Mg2GaPN4 (space group Pmn21, no. 31) was studied in hybrid DFT (HSE06), where its computed bandgap energy equals 4.1 eV. Within vdW-DF-C09, Al2NP (space group R3m, no. 160) is found to have a computed bandgap energy of 0.0 eV. Within hybrid DFT (HSE06), Ca3Zn5S7Se (space group P3m1, no. 156) is found to have a computed bandgap energy of 2.5 eV. Experimentally, LaRhGe3 (I4mm) has a band gap of 0 eV (a metal, no gap). LaRhGe3 (space group I4mm, no. 107) was studied in hybrid DFT (HSE06), where its computed bandgap energy equals 0.0 eV. TaNbCo6Al4 (space group I4/mmm, no. 139) was studied in r²SCAN+rVV10, where its computed bandgap energy equals 0.0 eV. La3GaC (space group Pm-3m, no. 221) was studied in PBEsol+SOC, where its computed bandgap energy equals 0.0 eV. Within DFT (PBEsol), ScInSe2 (space group P63/mmc, no. 194) (+2% biaxial strain in the (0001) plane, other dimensions held) (remark: doubtful: the gap is so narrow that the bands may be crossed or inverted) is found to have a computed bandgap energy of 0.0 eV. Cs2SrH4 (space group I4/mmm, no. 139) was studied in WC, where its computed bandgap energy equals 2.7 eV. Within hybrid DFT (HSE06), AlB4P4Sb (space group I-4) is found to have a computed bandgap energy of 1.7 eV. Within hybrid DFT (HSE06), Pd2CuIn (space group P4/mmm, no. 123) is found to have a computed bandgap energy of 0.0 eV. Cu2SiO3 (space group Cmc21, no. 36) (+1.6% biaxial strain in the (100) plane, other dimensions held) was studied in CAM-B3LYP, where its computed bandgap energy equals 5.9 eV. In2AlP2Bi (space group P-3m1, no. 164) was studied in PBEsol+D3, where its computed bandgap energy equals 0.0 eV.